## Sn5Si6 (C2/c), at 4 GPa
DFT (PBE) results
volume: 21.3 Å³ per atom

## Ge3Sn (P21/m)
DFT (LDA) results
volume: 24.5 Å³ per atom

## B-phase VO₂, pressure: 3 GPa
CHGNet 0.3.0 (machine-learned potential) results
volume: 11.8 Å³ per atom
observed: VO2 (C2/m) at ambient pressure: volume 11.42 Å³/atom (diffraction)

## Ga4TeSe2S (Cm), +1.2% biaxial strain in the (001) plane
rev-vdW-DF2 results
volume: 24.5 Å³ per atom

## S2 W1 (P6₃/mmc), -1.2% biaxial strain parallel to (0001)
PET-MAD-S 1.6+D3(BJ) (machine-learned potential) results
volume: 17.6 Å³ per atom
observed: unstrained S2 W1 (P63/mmc): volume 17.68 Å³/atom (diffraction)

## Hf1 N3 Ti1 Zr1 (P3m1)
PET-MAD-S 1.6 (machine-learned potential) results
volume: 11.1 Å³ per atom

## Ga1 In2 O6 Sc1 (R3), -2.4% strain applied along the [11-20] axis
DFT (LDA) results
volume: 11.3 Å³ per atom

## Sc3AlN4 (Cmmm), +1% uniaxial strain along [001]
DFT (PBE) results
volume: 10.9 Å³ per atom

## ordered SnS₀.₅Te₀.₅ (P4/mmm), pressure: 0.5 GPa
RPBE results
volume: 29.9 Å³ per atom

## Hf1 Nb1 O6 Pb2 (Fm-3m)
SCAN results
volume: 13.7 Å³ per atom

## NaAgCl2 (P4/mmm), +2.4% biaxial strain in the (110) plane
DFT (PBE) results
volume: 23.4 Å³ per atom

## 2H-WSSe
PBE+D3(BJ) results
volume: 18.5 Å³ per atom

## Ge2 Pb1 Sn1 (P-4m2), -0.5% biaxial strain parallel to (110)
DFT (PBEsol) results
volume: 29.8 Å³ per atom

## Ti3Nb3Al2C4 (P3m1)
DFT (PBE) results
volume: 13.1 Å³ per atom

## YGa2Al3N6 (P3m1), +1% biaxial strain in the (11-20) plane
DFT (PBE) results
volume: 12.3 Å³ per atom

## N5 Nb2 Ta1 V2 (R3m), pressure: 8 GPa
DFT (PBE) results
volume: 9.7 Å³ per atom

## ordered In₀.₇₅Al₀.₂₅N (R3m), -1% biaxial strain parallel to (10-10)
SevenNet-0 (machine-learned potential) results
volume: 14.5 Å³ per atom

## rock-salt MgO
DFT (PBEsol) results
volume: 9.4 Å³ per atom
observed: volume 9.35 Å³/atom (300 K, diffraction)

## Ge4 N8 Si1 Zr1 (R3m)
DFT (PBEsol) results
volume: 10.3 Å³ per atom

## B1 Na1 Pt3 (P6/mmm)
LAK results
volume: 15.3 Å³ per atom
observed: volume 14.67 Å³/atom (diffraction)

## hexagonal La₂O₃ (P-3m1), pressure: 9 GPa
vdW-DF-C09 results
volume: 15.0 Å³ per atom
observed: La2O3 (Ia-3) at ambient pressure: volume 18.62 Å³/atom (diffraction)

## full-Heusler Co₂FeGa
DFT (LDA) results
volume: 10.9 Å³ per atom
observed: volume 11.80 Å³/atom (diffraction)

## Li2NiMn3O8 (R3m)
DFT (PBEsol) results
volume: 9.5 Å³ per atom

## O4 Si1 Zr1 (I-4m2)
rigid-ion Morse (force field) results
remark: doubtful: it relaxed to a cell whose proportions differ from the given one's by over 8%
volume: 11.7 Å³ per atom
observed: O4 Si1 Zr1 (I41/amd): volume 10.88 Å³/atom (diffraction)